Computed values

Formula	Symmetry	Functional	Result	observed
In2 N4 Sn1 Zn1 (110) surface	Pmn21, No. 31	the study of adsorption in HSE06+D4 (starting from r²SCAN+rVV10's structures)	energy of adsorption of oxygen from D4-corrected HSE06 2.31 eV	-
B4 Ba2 O11 Sc2	C2/c, No. 15	hybrid DFT (HSE06)	theoretical minimum direct band gap 6.01 eV	-
ordered Mg0.75Zn0.25O	I4/mmm, No. 139	a hybrid's calculation of manganese's light (HSE06 ΔSCF on r²SCAN+U's structure, scaled to measurement)	Mn²⁺ photoluminescence (PL) energy 1.65 eV	-
As3 Cs2 Li3 Se1 W1 (001) surface	Pc, No. 7	DFT (r2SCAN)	surface energy γ 0.28 J/m²	-
B1 Pd6 Y2 (10-11) surface	R-3m, No. 166	DFT (r2SCAN)	surface energy γ 1.26 J/m²	-
In3 N2 Zr7	Cmmm, No. 65	DFT (r2SCAN)	crystallographic density Dx 7.33 g/cm^3; energy relative to competing phases 72 meV per atom; cohesion energy 5.60 eV atom⁻¹; total density of states (TDOS) at EF 0.52 per eV per atom	-
Al1 As1 Ge1 O6	P1, No. 1	DFT (r2SCAN)	crystallographic density Dx 3.64 g/cm^3; energy relative to competing phases 61 meV per atom; cohesion energy 5.04 eV atom⁻¹	-
Ca3 Lu4 O9	C2/m, No. 12	a learned potential, on a structure that the potential relaxed and DFT didn't	volume of the MLFF-optimized structure without DFT optimization 13.37 Å^3/atom; ΔEf with both energy and relaxation from an ML potential instead of DFT -3.704 eV atom⁻¹; ΔE_MLIP vs. competing phases (MLIP-relaxed, not DFT-relaxed) 36 meV per atom	-
Na2 O7 Sn3 (001) surface	P-1, No. 2	DFT (r2SCAN)	surface energy γ 0.41 J/m²	-
gallium(III) oxide	P61, No. 169	DFT (r2SCAN)	elastic shear modulus 33 GPa; modulus of elasticity 85 GPa	Ga2O3 (C2/m): Young's modulus 209.3 GPa (single crystal, resonant ultrasound spectroscopy); Ga2O3 (β, C2/m): shear modulus 88 GPa (single crystal)
Ga1 In1 Mn1 S4	P3m1, No. 156	r²SCAN+U+rVV10	volume per atom 21.7 Å^3/atom	-
Ag7 Cd4 Eu1 In1 S4 Sn3 Te12	P1, No. 1	r²SCANh	magnetization M 0.22 Bohr magnetons per atom	-